| Crystal | Symmetry | experiment | Theory | Remark | Volume [Å³/atom] |
|---|---|---|---|---|---|
| In3Mg8 | C2/m, no. 12 | - | r2SCAN | - | 22.3 |
| ordered Y2GaSn0.5Ge1.5 | Cm, no. 8 | - | r2SCAN | - | 22.5 |
| Cd3ZnSTeSe2 | Amm2 | - | BEEF-vdW | - | 29.5 |
| Cu3Bi2YO6 | C2/m, no. 12 | - | PBEsol | - | 16.3 |
| SnSr2S3 | C2/c, no. 15 | - | PET-MAD-S 1.6 (machine-learned potential) | - | 27.1 |
| Hg2MgSe3 | Cm, no. 8 | - | HSE06 | - | 28.4 |
| Zr2Hf2S5O | Cm, no. 8 | - | MACE-MPA-0 (machine-learned potential) | - | 18.8 |
| Ba4Mg3ZnGe4 | Imm2 | - | SevenNet-0 (machine-learned potential) | - | 30.9 |
| AlCuNi | Cmcm, no. 63 | - | r2SCAN | - | 11.7 |
| NdLa3Te4Cl4 | I4mm, no. 107 | - | PBEsol | - | 27.2 |
| α-titanium | - | volume 17.66 Å³/atom (diffraction) | MEAM (force field) | - | 17.6 |
| Zn2CaCs2SeS3 | Cm, no. 8 | - | PET-OMAD-S+D3(BJ) (machine-learned potential) | - | 24.9 |
| NaSO4 | P-1, no. 2 | volume 12.66 Å³/atom (150 K, diffraction) | r2SCAN | - | 12.8 |
| CuAg2Li3 | Amm2, no. 38 | - | HISS | - | 15.9 |
| Au2BaSiS2Se2 | P21212, no. 18 | - | r2SCAN | - | 26.3 |
| In3YZn2Ge2N8 | C2, no. 5 | - | r2SCAN | - | 13.7 |
| AlY3Se2 | Immm, no. 71 | - | LDA | - | 23.3 |
| Zr4Nb2Fe3Zn3 | C2/m | - | PBEsol | - | 16.0 |
| ziesite (copper pyrovanadate) | - | volume 13.30 Å³/atom (diffraction) | r2SCAN | not the ground state | 13.3 |
| ordered Hg0.5Zn0.5S | Pna21, no. 33 | - | HSE06 | - | 22.7 |
| Pd7ScAs2 | I4/mmm, no. 139 | - | PBEsol | - | 15.9 |
| ScPd6PbGe | P-6 | - | PET-OMAD-S (machine-learned potential) | - | 16.1 |
| SrPt2In2 | P21/m | - | PBEsol | - | 23.0 |
| BiLuO2 | R-3m, no. 166 | - | r2SCAN | - | 17.6 |